NbRhPtPd (#119); r2SCAN meta-GGA; lattice parameter a 3.946 angstrom; c lattice constant 7.787 angstrom
Ti2SnN (#194), (11-20) slab, 6.3 Å film; DFT (PBEsol); electronic density of states near the Fermi level (within about 0.2 eV) 0.531 states/eV per atom
ScGaN2 (#166), neutral Ga vacancy, 28-atom cell; BEEF-vdW; total spin magnetic moment of the cell 1.092 Bohr magnetons; max. atomic spin moment m_s 0.104 Bohr magnetons
BaMgSnAs2 (#36), (100) slab, 4.5 Å film; HSE06 hybrid DFT; ionisation energy 3.77 eV
cubic Laves phase LaAl2, neutral interstitial N, 24-atom cell, Al-rich; r²SCAN+SOC (remark: doubtful); formation enthalpy -0.95 eV
Hf2NbPd9 (#123), neutral Hf vacancy, 24-atom cell; HSE06 hybrid DFT; electronic density of states near the Fermi level (within about 0.4 eV) 0.155 states/eV per atom
Mg3Cd5S6Se2 (Cm), neutral S vacancy (site 6 of 6), 32-atom cell, from the pure elements; PET-MAD-S 1.6 (machine-learned potential); formation enthalpy 3.86 eV
CaZnP (#12), (001) slab, 6.3 Å film; HSE06 hybrid DFT; surface energy 0.52 J/m2
Cu2CdSiS2Se2 (Fmm2), (110) surface, 11.1 Å film; HISS; theoretical direct gap E_g,dir 1.989 eV
Pt7In (#225), In-site Hg, 1 in 4; vdW-DF-cx; electronic density of states near the Fermi level (within about 0.4 eV) 1.040 states/eV per atom
tetragonal SrTiO3 (#140), Ti-site Rh, 1 in 8; DFT (PBEsol) (remark: doubtful: the cell isn't fully relaxed); total spin magnetic moment of the cell 1.002 Bohr magnetons; max. atomic spin moment m_s 0.538 Bohr magnetons
Sc4GeTe4 (C2/m), Bi substituting for Te (4-fold site), 1 in 24; r²SCAN+SOC (remark: doubtful: it includes the strain energy of another functional's geometry); ΔE_sub 2.02 eV
Au2Ag5Al (#55), neutral Au vacancy, 32-atom cell, from the pure elements; r²SCAN+D3(BJ); formation enthalpy 1.24 eV
orthorhombic MgSiN2 (Pna21), Te substituting for Si, 1 in 8; DFT (PBEsol); theoretical largest spacing between adjacent energy levels near the Fermi level 1.809 eV; theoretical energy gap between occupied and unoccupied states 1.809 eV; vs expt.: undoped MgSiN2 (wurtzite-type superstructure, orthorhombic, Pna21): band gap = 5.6 eV (powder, X-ray absorption and emission spectroscopy)
Hf2TiN2 (#12), (001) slab, 5.6 Å film; r2SCAN meta-GGA; electronic density of states near the Fermi level (within about 0.2 eV) 0.681 states/eV per atom
YPd8Cu4 (#12), neutral Pd vacancy (14-fold site), 26-atom cell; r2SCAN meta-GGA; average outward movement of the atoms coordinating the defect site -0.012 angstrom; maximum host-atom displacement 0.196 angstrom
Y8ON3 (C222); DFT (PBEsol); formation energy per atom -1.41 eV per atom
Sr2CaPd4In3 (#115), neutral In vacancy (5-fold site), 30-atom cell, from the pure elements; r2SCAN meta-GGA; formation enthalpy 1.54 eV
MgCdHg2Se4 (#121); r2SCAN meta-GGA; formation energy per atom -0.68 eV per atom
CdO (#194); WC; electronic density of states near the Fermi level (within about 0.2 eV) 0.160 states/eV per atom; ⟨v_F⟩ 1.707 10⁵ m/s
K2RuO2F4 (#12), O-site Cl, 1 in 8; r2SCAN meta-GGA; theoretical largest spacing between adjacent energy levels near the Fermi level 1.197 eV; theoretical energy gap between occupied and unoccupied states 1.197 eV
La14YAl (#123), neutral La vacancy (site 4 of 5), 32-atom cell, from the pure elements; SevenNet-l3i5 (machine-learned potential); formation enthalpy 0.61 eV
Ti7CN6 (#12), neutral Ti vacancy (site 4 of 4), 42-atom cell, from the pure elements; MS0 (remark: doubtful: it includes the strain energy of another functional's geometry); formation enthalpy 2.71 eV
Sr3TaNbO8 (#160); r2SCAN meta-GGA (remark: doubtful: the cell and its end members may not have kept one structure); mixing energy relative to Sr3Ta2O8 and Sr3Nb2O8 in the R-3m structure 0.041 meV per atom